Calculated properties

1. BaCd2Zn2Se4S (space group P-4m2, No. 115): r2SCAN+rVV10 volume 26 A^3/atom
2. gamma-yttrium disilicate: r²SCAN volume 13 A^3/atom; vs lab value: Y2Si2O7 (C2/m): volume = 12.92 Å³/atom (280 K, diffraction)
3. FGaT (space group P63/mmc, No. 194): GGA-PBEsol volume 19 A^3/atom
4. Sr2HfTiO6 (space group I4/m): r2SCAN+rVV10 volume 13 A^3/atom
5. ScBr2F (space group Immm, No. 71): vdW-DF-cx volume 25 A^3/atom
6. L11 PtAg (space group R-3m, No. 166): r²SCAN volume 16 A^3/atom
7. Li2Zn3Ge3P4S4 (space group P-4, No. 81): HSE volume 20 A^3/atom
8. Sr2LaNbN4 (space group P-421c, No. 114): r²SCAN volume 17 A^3/atom
9. Ba4Zr(PO4)4 (space group R-3m): r²SCAN volume 15 A^3/atom
10. Ra3Pd2S (space group Cmmm, No. 65): r²SCAN volume 35 A^3/atom
11. Rb2BrCl5 (space group P21/m, No. 11): r2SCAN+rVV10 volume 30 A^3/atom
12. Ta2CuC (space group P63/mmc, No. 194): GGA-PBEsol volume 14 A^3/atom